crystal & symmetry & case & lab value & method & remark & result \\
\hline
AlInGa2N2As2 & Pm & - & - & DFT-HSE06 & - & highest zone-centre vibration of the computed cell 605.6 cm⁻¹; energy of mixing from InGaNAs and AlGaNAs in the Pmc21 structure 28.11 meV/atom \\
Ga3AlPAs3 & R3m & P = 6 GPa & - & DFT-HSE06 & - & lowest optical phonon at the zone centre (negative if imaginary) 51.63 cm⁻¹ \\
SrMg4AsP7 & P1 & - & - & DFT-PBEsol & - & hole mass (harmonic mean over directions) 0.568 m_e; shear modulus (Hill average) 37.77 GPa; Young's modulus (Hill average) 93.54 GPa; highest zone-centre vibration of the computed cell 508.5 cm⁻¹; energy of mixing from Sr5AsP7 and Mg5AsP7 in the Cm structure 6.568 meV/atom; Poisson's ratio (Hill average) 0.238 \\
AgMnO2 & C2/m & - & - & TPSS & not the ground state & density of states within about 0.2 eV of the Fermi level 0.054 states/eV per atom; spin polarisation near the Fermi level 67.36 %; largest spin moment on one atom 3.602 μB \\
VMoSi3Ge & Cm & - & - & DFT-PBEsol & - & lowest optical phonon at the zone centre (negative if imaginary) 186.0 cm⁻¹ \\
Ti3NbMoAl & I4/mmm & - & - & DFT-PBEsol & without LO-TO splitting & top optical phonon 319 cm⁻¹ \\
Si-III & - & under biaxial strain of +1% in the (111) plane & unstrained Si (Ia-3): volume 18.26 Å³/atom (diffraction) & modified Tersoff (force field) & - & volume 18 Å³ per atom \\
PbHg2MgTe4 & I-4 & in the unit cell of CdHg2MgTe4 & - & DD-RSH-CAM+SOC & - & calculated smallest direct gap 1.873 eV \\
NiAu2Zn & P4mm & - & - & DFT-r2SCAN & - & volume 15 Å³ per atom \\
Heusler MnPd2In & - & P = 5 GPa & - & DFT (LDA) & - & volume 15 Å³ per atom \\
Rh2In3 & P-3m1 & -0.8% strain applied along the [0001] axis & - & DFT-PBEsol & - & lowest optical phonon at the zone centre (negative if imaginary) 104.3 cm⁻¹ \\
SiGe4C & I-4m2 & at 3 GPa & - & SCAN & - & density of states within about 0.2 eV of the Fermi level 0.047 states/eV per atom \\